First-principles data

HSE06 hybrid DFT gives a sheet of In8Se4Te3S (remark: doubtful) an ionisation energy of 6.11 eV. revPBE predicts that a sheet of 2H-tungsten ditelluride (4 layers thick) has an ionisation energy of 4.41 eV. DFT-LDA gives the (11-20) surface of Mg3ZnO4 (P3m1) (6.4 Å film) an ionisation energy of 5.70 eV. DFT (PBE) predicts that a (001)-oriented surface of karrooite (magnesium dititanate) (Cmcm) (t_film = 10.0 Å) has an ionisation energy of 6.09 eV. DFT-LDA gives a (11-20)-oriented surface of rhombohedral NaYO2 (sodium yttrium oxide) (R-3m) (t_film = 5.1 Å) an ionisation energy of 4.18 eV. DFT (PBE) predicts that a (100)-oriented surface of tetragonal Sr2HfTiO6 (I4/m) (t_film = 11.3 Å) has an ionisation energy of 6.09 eV. DFT (PBEsol) gives a (11-20)-oriented surface of rhombohedral Ga2NAs (R3m) (t_film = 3.6 Å) an ionisation energy of 5.48 eV. DFT-LDA predicts that the (110) surface of zinc-blende SiGe (F-43m) (4.0 Å film, hydrogen-capped) has an ionisation energy of 5.14 eV. PBE0@PBE gives a (11-20)-oriented surface of trigonal Y2O2Se (yttrium oxyselenide) (P-3m1) (t_film = 7.7 Å) an ionisation energy of 5.44 eV. MS2 gives a (110)-oriented surface of zinc-blende gallium arsenide (t_film = 16.3 Å) an ionisation energy of 5.11 eV. When the (110) surface of GaAs (F-43m) is measured, the ionisation energy is 5.56 eV ((110) face). PBE+D3(BJ) gives a (010)-oriented surface of monoclinic In2AlPAs2 (Cm) (t_film = 6.2 Å) an ionisation energy of 5.16 eV. SCAN predicts that a (100)-oriented surface of orthorhombic GaAlAs2 (Pmn21) (t_film = 4.0 Å) has an ionisation energy of 5.67 eV.